Computed values

When an oxygen-for-nitrogen substitution (O(N)) (site 1 of 2) in BN (P-6m2) (sublattice concentration 1/18) is calculated with rev-vdW-DF2, the unit-cell edge length a is 2.511 angstrom, the lattice parameter c is 6.406 angstrom, the mean dopant-site bond length (CN = 3) is 1.498 angstrom and the change in cell volume per atom is -1.075 %.

We ran GGA-PBEsol on a phosphorus-for-oxygen substitution (P(O)) (site 2 of 3) in CO2 (Ima2) (dopant: P, 6.25%) and found that its unit-cell edge length a is 8.564 angstrom, its lattice parameter b is 6.779 angstrom, its lattice parameter c is 4.029 angstrom, its mean dopant-site bond length (CN = 2) is 1.877 angstrom and its change in cell volume per atom is 5.117 %.

We ran GGA-PBEsol on TiTaO4 (P4/mmm) and found that its unit-cell edge length a is 3.452 angstrom, its lattice parameter c is 4.889 angstrom, its density is 8.346 g/cm^3, its average nearest-neighbour interatomic distance is 2.108 angstrom and its average distance between Ti and its 8 nearest neighbours is 2.125 angstrom.

When a chlorine-for-sulfur substitution (Cl(S)) (next to 1 Cd and 3 Hg) in ordered Cd0.5Hg0.5S (P3m1) (sublattice concentration 1/18) is calculated with GGA-PBEsol, the unit-cell edge length a is 4.171 angstrom, the lattice parameter c is 6.792 angstrom, the mean dopant-site bond length (CN = 4) is 2.854 angstrom and the change in cell volume per atom is 1.712 %.

We ran GGA-PBEsol on CsLaSi4 (C2221) and found that its unit-cell edge length a is 9.245 angstrom, its lattice parameter b is 9.622 angstrom, its lattice parameter c is 6.431 angstrom, its density is 4.460 g/cm^3, its average nearest-neighbour interatomic distance is 2.673 angstrom and its average distance between Cs and its 20 nearest neighbours is 3.711 angstrom.

We ran PBE+D3(BJ) on an arsenic-for-selenium substitution (As(Se)) (site 3 of 4) in NbW2MoSe8 (P-6m2) (sublattice concentration 1/24) and found that its unit-cell edge length a is 3.316 angstrom, its lattice parameter c is 25.23 angstrom, its mean dopant-site bond length (CN = 3) is 2.548 angstrom and its change in cell volume per atom is -0.437 %.

We ran GGA-PBEsol on Cr3Ga (Pm-3n) and found that its unit-cell edge length a is 4.534 angstrom, its density is 8.043 g/cm^3, its average nearest-neighbour interatomic distance is 2.334 angstrom and its average distance between Cr and its 14 nearest neighbours is 2.635 angstrom. As measured, it has a = 4.645 Å (Cr3Si type).

We ran GGA-PBEsol on ScAgGe (P-62m) and found that its unit-cell edge length a is 6.813 angstrom and its lattice parameter c is 3.997 angstrom. When it is measured, a = 6.865 Å (Guinier powder X-ray diffraction).

We ran r2SCAN meta-GGA on a zirconium-for-tantalum substitution (Zr(Ta)) in HfTa2C3 (C2/m) (sublattice concentration 1/10) and found that its unit-cell edge length a is 5.546 angstrom, its lattice parameter b is 9.609 angstrom, its lattice parameter c is 3.203 angstrom, its mean dopant-site bond length (CN = 6) is 2.305 angstrom and its change in cell volume per atom is 1.053 %.

When ThIr2 (Fd-3m) is calculated with r2SCAN meta-GGA, the unit-cell edge length a is 7.674 angstrom. Measurements on it find a = 7.664 Å (C15).

We ran GGA-PBE on a gold-for-nickel substitution (Au(Ni)) in CoPt2NiSi4 (Pm) (sublattice concentration 1/4) and found that its unit-cell edge length a is 5.375 angstrom, its lattice parameter b is 3.508 angstrom, its lattice parameter c is 5.920 angstrom, its mean dopant-site bond length (CN = 10) is 2.662 angstrom and its change in cell volume per atom is 2.144 %.

When Sr3P4 (Fdd2) is calculated with r2SCAN meta-GGA, the unit-cell edge length a is 14.33 angstrom, the lattice parameter b is 17.43 angstrom, the lattice parameter c is 5.860 angstrom, the density is 3.511 g/cm^3, the average nearest-neighbour interatomic distance is 2.583 angstrom and the shortest interatomic distance is 2.227 angstrom. Measurements on it find a = 14.3, b = 17.372, c = 5.839 Å (on the paper's own axes).